DFT results

According to RPBE, alpha-FeLiO₄P has a spin moment of Fe of 3.35 μB. As measured, it has an ordered moment of 4.09 μB (olivine, orthorhombic, for Fe, quoted from earlier work).

At the revPBE+D3 level, ilmenite MgO₃Ti shows a calculated band gap of 3.65 eV. Measurements on it find a band gap of 3.7 eV (geikielite).

At the B3LYP level, CsLu7S11 (Cmce) shows a formation energy of -2.31 eV per atom.

At the r2SCAN+D3 level, triclinic MoO₄Zn (remark: D3 may have made this false) shows a volume of 14.2 Å³ per atom. As measured, MoO4Zn (P-1) has a volume of 14.27 Å³/atom (diffraction).

At the vdW-DF-cx level, B2 YRh (Pm-3m) shows a magnetic moment of 0.00 μB per atom.

At the DFT (LDA) level, β-Ge₃N₄ (P6₃/m) shows a calculated least direct gap of 2.37 eV.

At the optB88-vdW level, akimotoite (MgSiO3) (R-3) shows a volume of 9.0 Å³ per atom. As measured, MgSiO3 (R-3) has a volume of 8.75 Å³/atom (diffraction).

According to DFT-r2SCAN, Na2MnGe2Se6 (I4/mcm) has a volume of 26.8 Å³ per atom. Experiment gives it a volume of 26.19 Å³/atom (153 K, diffraction).